chalcopyrite CuAlS2
functional: HISS
calculated band gap: 3.7 eV
experiment: band gap = 3.5 eV (optical absorption and thermoreflectance)

Na2BaSrAs2 [P-4m2]
functional: PBEsol+D3(BJ)
volume: 31 Å³/atom